DFT results

Compound, Symmetry, System, measured, Functional, Remark, Result
CuCo2Ge2, Pmma, +0.8% biaxial strain in the (100) plane, -, PBE, -, volume per atom 13.1 Å3/atom
Fe1 S3 Y1, "Pm-3m, No. 221", -, -, r²SCAN, doubtful: it includes the strain energy of another functional's geometry, enthalpy of formation -0.92 eV/atom
As1 Au1 Cu2 S1 Se3, "Cm, No. 8", -, -, PBE, -, electronic DOS in a window of about ±0.2 eV centered on the Fermi energy 0.541 states/eV per atom
Hf2 Ir1 Nb1 O8, "Cmm2, No. 35", -, -, HSE06, -, calculated minimum direct band gap 2.042 eV
Ca2 Cr3 O8 Y1, "P4/mmm, No. 123", -, -, PBE+U, -, enthalpy of formation -2.80 eV/atom
S3 Se1 Sn1 Ti1, "P3m1, No. 156", -, -, r²SCAN+rVV10, doubtful: it includes the strain energy of another functional's geometry, enthalpy of formation -0.99 eV/atom
BaSr2Co3O6, C2, -, -, revPBE, -, enthalpy of formation -1.56 eV/atom
Ba5Co2Cr3O14, P1, -, -, PBE+U, -, enthalpy of formation -2.44 eV/atom
MoSn3S8, R-3m, "+2.4% biaxial strain in the (0001) plane, other dimensions held", -, r²SCAN, -, electronic DOS in a window of about ±0.4 eV centered on the Fermi energy 0.453 states/eV per atom; energy difference ΔE with respect to the unstrained lattice 7.311 meV/atom; average in-plane stress (tensile positive) 2.034 GPa
L12 Pd3Fe, "Pm-3m, No. 221", -, saturation moment per atom 1.147 μB (experimental moment per unit cell), r²SCAN, -, magnetic moment 1.11 μ_B/atom
Ga3 In1 N4, "Cm, No. 8", biaxially strained by +3% in the (100) plane, -, LDA, -, volume per atom 12.5 Å3/atom
MnTiO3, R3c, -3% biaxial strain in the (0001) plane, -, r²SCAN, doubtful, average electron effective mass 2.06 m₀
Cd1 O3 Sn1 Zn1, "P4mm, No. 99", -, -, HSE06, -, calculated minimum direct band gap 1.391 eV
Ba2 O6 Ti1 Zr1, "I4mm, No. 107", same cell size and shape as Pb2ZrTiO6, -, PBE, -, average electron effective mass 0.66 m₀
In2B3N5, Fmm2, -, -, vdW-DF-cx, -, volume per atom 11.3 Å3/atom
Co1 Mo1 S2 Se2, -, "two-dimensional structure, uniaxially strained in-plane by +1.5%, normal to a shortest lattice vector", -, PBE, -, a-axis length 3.124 angstrom; b lattice parameter 5.919 angstrom; ⟨dNN⟩ 2.352 angstrom; distance between the outermost atomic planes 3.179 angstrom; distance from cobalt to the closest atom in its first coordination shell 2.265 angstrom; maximum first-shell Co–neighbour separation r_max 2.471 angstrom
Hf1 O8 Ti1 Zr2, "P-42m, No. 111", +3% axial strain in the [001] direction, -, PBE, -, energy difference ΔE with respect to the unstrained lattice 6.768 meV/atom; applied uniaxial stress (σ > 0 for tension) 5.973 GPa
cubic CaRuO3, "Pm-3m, No. 221", -, -, PBEsol, -, density 5.418 g/cm^3; ⟨dNN⟩ 2.095 angstrom; a-axis length 3.870 angstrom; mean Ca-site bond distance (CN = 12) 2.737 angstrom
As1 Ga2 In1 P2, "I-4m2, No. 119", -, -, r²SCAN, -, enthalpy of formation -0.43 eV/atom
TiWCu2, P4mm, -, -, PBEsol, -, volume per atom 13.7 Å3/atom
Al2 Co4 Nb1 Ti1, "Pmm2, No. 25", -, -, r²SCAN+rVV10, -, electronic DOS in a window of about ±0.2 eV centered on the Fermi energy 0.833 states/eV per atom
Cu2 La1 Sb4 Y1, "P4mm, No. 99", "+2.4% strain along [100], no Poisson relaxation", -, PBEsol, -, electronic DOS in a window of about ±0.2 eV centered on the Fermi energy 0.328 states/eV per atom; energy difference ΔE with respect to the unstrained lattice 5.114 meV/atom; applied uniaxial stress (σ > 0 for tension) 2.867 GPa
Cd1 Mg2 O5 Zn2, "R3m, No. 160", -, -, r²SCAN, -, average electron effective mass 0.27 m₀
Ba2 O6 Sc1 Ta1, "Pmm2, No. 25", -3% axial strain in the [100] direction, -, PBEsol, -, energy difference ΔE with respect to the unstrained lattice 12.46 meV/atom; applied uniaxial stress (σ > 0 for tension) -9.567 GPa
Si3 Sn1, "P-4m2, No. 115", biaxially strained by -1.6% in the (001) plane, -, MACE-MPA-0 (machine-learned potential), -, energy difference ΔE with respect to the unstrained lattice 3.712 meV/atom; average in-plane stress (tensile positive) -1.550 GPa
SnGeO4, Cmmm, +2.4% uniaxial strain along [010], -, r²SCAN, -, energy difference ΔE with respect to the unstrained lattice 7.504 meV/atom; applied uniaxial stress (σ > 0 for tension) 9.557 GPa
TiPtSi, Pnma, -2% biaxial strain in the (010) plane, -, PET-MAD-S 1.6 (machine-learned potential), without LO-TO splitting, ω_max(Γ) 457 cm-1
HfTiN, Pmn21, "+3.6% uniaxial strain along [010], other dimensions held", -, PBE, -, energy difference ΔE with respect to the unstrained lattice 14.63 meV/atom; applied uniaxial stress (σ > 0 for tension) 9.173 GPa
GaAlAsSb, R3m, -, -, PET-OMat-S (machine-learned potential), -, volume per atom 27.1 Å3/atom
δ′-NbN, -, P63/mmc before relaxation, volume 10.55 Å³/atom (diffraction), PET-OMAD-S (machine-learned potential), -, volume per atom 10.4 Å3/atom
TiNbO4, I-4m2, "+1.5% uniaxial strain along [100], other dimensions held", -, PBE, -, magnetic moment 0.11 μ_B/atom
Zn2STe, P-4m2, -3% biaxial strain in the (001) plane, -, PET-OMAD-S (machine-learned potential), -, volume per atom 22.7 Å3/atom